DFT results

formula  space group  case  method  remark  maximum zone-center phonon frequency (no LO-TO splitting) [1/cm]  experiment
hexagonal AlSb  P63/mmc  -  hybrid DFT (HSE06)  without LO-TO splitting  307  AlSb (F-43m): highest zone-centre phonon = 319 cm⁻¹ (infrared reststrahlen reflectivity)
cubic MgLaCu2  Fm-3m  +3.6% biaxial strain in the (111) plane, other dimensions held  DFT-PBEsol  without LO-TO splitting  217  -
ilmenite-type ZnSnO3  R-3  +3.6% uniaxial strain along [0001]  DFT (r2SCAN)  without LO-TO splitting  621  -
CuBTe2  I-42d  -  PET-OMAD-S (machine-learned potential)  without LO-TO splitting  541  -
trigonal GaSnSe3  P-31m  +1.5% biaxial strain in the (0001) plane, other dimensions held  r2SCAN+D3(BJ)  without LO-TO splitting  231  -
InGeSb  Cm  on the lattice of InGeBi  SevenNet-0 (machine-learned potential)  doubtful: it relaxed to a cell whose proportions differ from the given one's by over 8%; without LO-TO splitting  110  -
tetragonal VCo3Al2  P4/mmm  +2.4% uniaxial strain along [001]  DFT-PBEsol  without LO-TO splitting  368  -
rhombohedral Mg2Zn3S5  R3m  +3.38% shear strain between [1-100] and [11-20]  DFT-PBEsol  without LO-TO splitting  393  -
BaPdAgZn  R3m  -  hybrid DFT (HSE06)  without LO-TO splitting  163  -
tetragonal CsAgMgTe2  I-4m2  +3% uniaxial strain along [100], other dimensions held  DFT-PBEsol  without LO-TO splitting  247  -
MoSi2-type Cr2Al  -  +1% uniaxial strain along [100]  DFT (r2SCAN)  without LO-TO splitting  401  -
tetragonal CdGeBi2  I-42d  -  DFT-PBEsol  without LO-TO splitting  183  -